Formula & Space group & Case & experiment & Theory & Cell volume per atom [Å³/atom] \\
\hline
K3AgAu3 & Cmcm & - & - & r2SCAN+rVV10 & 28.4 \\
rhombohedral Fe7Ti6 & R-3, No. 148 & - & - & r2SCAN & 12.6 \\
Li2LaSe2 & P-3m1 & - & - & r2SCAN+rVV10 & 22.0 \\
tetragonal ordered ZnSe0.2S0.8 & I-4, No. 82 & - & - & r2SCAN & 20.2 \\
orthorhombic GeO4Ti & Cmmm, No. 65 & - & - & r2SCAN+rVV10 & 9.8 \\
Li2Rh3As & P-3m1 & - & - & r2SCAN & 12.5 \\
rhombohedral Cu3LiS8 & R-3, No. 148 & - & - & r2SCAN & 16.4 \\
rhombohedral Ir3La2Ni & R-3m, No. 166 & - & - & r2SCAN & 18.3 \\
hexagonal SSc & P-6m2, No. 187 & - & SSc (Fm-3m): volume 17.23 Å³/atom (diffraction) & r2SCAN & 17.9 \\
AuNTi2 MAX phase & - & - & - & r2SCAN & 13.3 \\
monoclinic As2O8Pb3 & C2/c, No. 15 & NSP calculation & As2O8Pb3 (P21/c): volume 15.04 Å³/atom (diffraction) & r2SCAN & 15.4 \\
rhombohedral AuLaO & R-3m, No. 166 & - & - & optB86b-vdW & 21.0 \\
hexagonal BeTe & P63mc, No. 186 & - & - & r2SCAN+rVV10 & 22.4 \\
trigonal Mg7NSc2 & P-3m1, No. 164 & - & - & r2SCAN & 20.8 \\
cubic CuNb3 & Pm-3n, No. 223 & - & - & r2SCAN & 16.6 \\
orthorhombic BeI4Sr & Pnma, No. 62 & - & - & r2SCAN & 41.5 \\